First-principles data

With vdW-DF2, we obtain for KPH (#1) (+3% [100] uniaxial strain, lateral dimensions fixed) a calculated lowest direct bandgap of 1.936 eV. Calculations on Mg3BN3 (#123) with evGW@r²SCAN yield a calculated lowest direct bandgap of 2.330 eV. Calculations on NaZn4As3 (#166) (-1.6% axial strain in the [11-20] direction) with hybrid DFT (HSE06) yield a calculated lowest direct bandgap of 0.810 eV, a strain energy per atom of 2.085 meV/atom and an applied uniaxial stress (σ > 0 for tension) of -1.755 GPa. Calculations on rhombohedral Ba2BiTaO6 with vdW-DF-cx yield a calculated lowest direct bandgap of 2.518 eV. Experimentally, Ba2BiTaO6 (R-3) has a band gap of 3.2 eV (film, 40 nm, optical absorption). Calculations on Ti2SnSSe5 (#156) (constrained to the Hf2SnSSe5 lattice) with evGW0@r²SCAN yield a calculated lowest direct bandgap of 1.136 eV. With GW (G₀W₀@HSE06), we obtain for ordered In0.25Al0.75P (#38) (constrained to the GaAl3P4 lattice) a calculated lowest direct bandgap of 2.355 eV. With DFT (r2SCAN), we obtain for Cu2PbSnSeTe3 (Ama2) (on the lattice of Cu2CdSnSeTe3) a calculated lowest direct bandgap of 0.779 eV. With M06-SX, we obtain for Hf3PtSe8 (#1) (-3% equibiaxial strain in (001), other strain components zero) a calculated lowest direct bandgap of 1.232 eV. Calculations on In4Ga2Se5S (#156) (+2.4% [1-100] uniaxial strain, lateral dimensions fixed) with B3PW91 (remark: doubtful: a control may not isolate what it is meant to, or may not be quite as described) yield a calculated lowest direct bandgap of 1.313 eV. With TASK, we obtain for orthorhombic BeSiN2 (#33) (biaxially strained by -1% in the (010) plane) a calculated lowest direct bandgap of 6.756 eV. Calculations on W2TiS5Te (Cm) (+0.5% biaxial strain in the (001) plane) with HSE06+D3 yield a calculated lowest direct bandgap of 0.877 eV, a strain energy per atom of 0.249 meV/atom and an average in-plane normal stress (+ tensile, − compressive) of 0.571 GPa. Calculations on HgAl2O4 (P-42m) with hybrid DFT (HSE06) yield a calculated lowest direct bandgap of 3.123 eV. Calculations on H3Se2 (#1) (at 2 gigapascals) with DFT (r2SCAN) yield a calculated lowest direct bandgap of 2.970 eV. With DFT (PBEsol), we obtain for Mg2Zn5O7 (#44) (ordering with Imm2 symmetry, 48% of pairs unlike) a calculated lowest direct bandgap of 1.202 eV. With SCAN, we obtain for ordered Sn0.5Si1.5O3 (#146) (constrained to the SnGe3O6 lattice) a calculated lowest direct bandgap of 2.107 eV. Calculations on Rb8SeSTe2 (P2/m) with hybrid DFT (HSE06) yield a calculated lowest direct bandgap of 2.568 eV.